Computed values

simple cubic germanium by SCAN -> V/N 19.2 Å^3/atom; vs observed: Ge (Fd-3m): volume 22.63 Å³/atom (diffraction)